First-principles data

When a Sn dopant on an In site (Sn<sub>In</sub>) (site 1 of 2) in In<sub>3</sub>GaAl<sub>2</sub>Sb<sub>6</sub> in P-4m2 (1 in every 6 substituted) is calculated with DFT (PBE) (remark: doubtful), the substitution energy E<sub>sub</sub> is 0.64 eV.
We ran HSEsol on the AuPS<sub>4</sub> (100) surface in I-4 (13.1 Å thick layer) and found that its electron affinity (EA) is 5.28 eV.
When the B1 BaO (110) surface (11.9 Å thick layer) is calculated with WC (remark: doubtful: it includes the strain energy of another functional's geometry), the specific surface energy is 0.70 J/m².
When Ni in Fm-3m is calculated with DFT (PBE), the cell volume per atom is 10.9 Å3/atom. In experiments on Ni (Fm-3m), the volume is 10.94 Å³/atom (293 K, diffraction).